Computed values

Mn<sub>3</sub>Zn<sub>2</sub>In [P4/mmm] by DFT-PBE → formation energy 0.12 eV/atom
PbCl2 [Fm-3m] by DFT-PBEsol → hole mass (harmonic mean over directions) 1.323 m_e
Hf2CO [R-3m] by DFT-PBE → formation energy -1.84 eV/atom
ordered In<sub>0.4</sub>Ga<sub>0.2</sub>Al<sub>0.4</sub>P [R3m], +2.4% uniaxial strain along [1-100] by WC → calculated band gap 0.96 eV
KBaZrNbO<sub>6</sub> [F-43m] by DFT-PBEsol → lattice constant a 8.182 Å, density 5.537 g/cm³, mean distance to the nearest neighbour 2.184 Å
Ba<sub>2</sub>MnSO<sub>6</sub> [Fm-3m] by DFT (r2SCAN) → largest spin moment on one atom 4.500 μB
ordered Si<sub>0.375</sub>Ge<sub>0.625</sub> [P-43m] by Tersoff (force field) (remark: without LO-TO splitting) → highest zone-center phonon 439 cm-1
In<sub>4</sub>NSb<sub>3</sub> [Amm2] by DFT (LDA) → volume 28.0 Å³/atom
YAlInN<sub>3</sub> [P3m1] by DFT-PBEsol (remark: without LO-TO splitting) → highest zone-center phonon 627 cm-1
barium hydride iodide [P4/nmm] by hybrid DFT (HSE06) → calculated smallest direct gap 3.826 eV
Ti6Ni7Ga16 [Fm-3m], at 6 GPa by PET-OMat-S (machine-learned potential) → volume 13.8 Å³/atom
TiMoN<sub>2</sub> [Pmma] by DFT-PBEsol → volume 9.6 Å³/atom
TaMnB<sub>2</sub> [Amm2], on the lattice of VMnB2 by DFT (r2SCAN) → magnetic moment 0.44 μB/atom
V<sub>3</sub>CrO<sub>8</sub> [C2/m] by PET-OMat-S (machine-learned potential) → shear modulus (Hill average) 103.5 GPa, Young's modulus (Hill average) 266.1 GPa, Poisson's ratio (Hill average) 0.286, longitudinal speed of sound in a polycrystal 8.778 km/s, transverse speed of sound in a polycrystal 4.808 km/s, elastic Debye temperature 733.9 K
InGaAl4N6 [Cm, no. 8], (010) plane strained biaxially by -1% by PET-MAD-S 1.6 (machine-learned potential) → energy relative to the unstrained cell 2.713 meV/atom, mean in-plane stress, positive in tension -3.836 GPa
ordered W<sub>0.5</sub>Mo<sub>0.5</sub>Se<sub>0.5</sub>S<sub>0.5</sub>Te [P3m1], +1.6% uniaxial strain along [11-20] by hybrid DFT (HSE06) → calculated smallest direct gap 1.237 eV
half-Heusler HfNiSi by DFT (r2SCAN) → elastic constant C44 98.38 GPa, Poisson's ratio (Hill average) 0.254, longitudinal speed of sound in a polycrystal 5.667 km/s, transverse speed of sound in a polycrystal 3.253 km/s, elastic Debye temperature 429.0 K
InGaN2 [P4/mmm] by DFT (r2SCAN) → volume 11.2 Å³/atom
LaLuAl2O6 [I-42m], at 1.5 GPa by r²SCAN+D3(BJ) → electron effective mass 0.70 m_e
LaYSc<sub>2</sub>O<sub>6</sub> [R32] by DFT-PBEsol (remark: doubtful: it includes the strain energy of another functional's geometry) → formation energy -3.55 eV/atom
spinel cadmium chromium sulfide, +1% biaxial strain in the (001) plane, other dimensions held by PET-OMat-S (machine-learned potential) (remark: without LO-TO splitting) → highest zone-center phonon 360 cm-1 [measured: unstrained CdCr2S4 (cubic spinel, Fd-3m): highest zone-centre phonon 396 cm⁻¹ (single crystal, Raman scattering)]
BiScSe<sub>2</sub>Te [R3m] by PET-MAD-S 1.6+D3(BJ) (machine-learned potential) → bulk modulus 38 GPa
ordered InP<sub>0.75</sub>As<sub>0.25</sub> [P-4m2] by DFT (r2SCAN) → lowest optical phonon at the zone centre (negative if imaginary) 53.15 cm⁻¹
NaAgO [F-43m] by SevenNet-0 (machine-learned potential) → volume 15.5 Å³/atom [measured: NaAgO (I-4m2): volume 17.37 Å³/atom (diffraction)]